Calculated properties

Zr2Ni8AgGa [R3m], -2% biaxial strain in the (0001) plane by SevenNet-l3i5 (machine-learned potential) → V/N 13.0 Å^3/atom
AlBN2 [P-6m2], at 6 GPa by DFT (LDA) → V/N 10.4 Å^3/atom
GeSi5N8 [Pm, monoclinic] by PET-OMAD-S+D3(BJ) (machine-learned potential) → V/N 10.6 Å^3/atom
VTaO5 [I4mm, tetragonal] by DFT-r2SCAN → V/N 17.0 Å^3/atom; vs experiment: VTaO5 (Pnma): volume = 16.19 Å³/atom (diffraction)
fcc Al by DFT-PBEsol → V/N 16.2 Å^3/atom; vs experiment: volume = 16.60 Å³/atom (diffraction)
wurtzite BP [P63mc] by r2SCAN+rVV10 → V/N 11.6 Å^3/atom; vs experiment: BP (F-43m): volume = 11.68 Å³/atom (diffraction)
Al5AgS8 [F-43m, cubic] by PET-OMat-S+D3(BJ) (machine-learned potential) → V/N 18.2 Å^3/atom
Ta2O5 [Pmm2] by DFT-r2SCAN → V/N 12.5 Å^3/atom; vs experiment: Ta2O5 (Pmmm): volume = 12.73 Å³/atom (diffraction)
SiGe [P3m1] by MS2 → V/N 21.4 Å^3/atom
Zn2CdMgO4 [Cm, monoclinic] by DFT-PBE → V/N 13.4 Å^3/atom
GeSi3 [R3m, rhombohedral], (0001)-plane biaxial strain: +3% by r2SCAN+rVV10 → V/N 21.7 Å^3/atom
NbPtSi2 [P21/m], at 6 GPa by DFT-PBEsol → V/N 14.6 Å^3/atom